Simulation summary

At the HSE06+D3(BJ) level, NbSe₂Cl₂ [C2/m] shows an atomic volume of 21.9 A^3/atom. As measured, NbSe2Cl2 (P-1) has a volume of 23.68 Å³/atom (diffraction).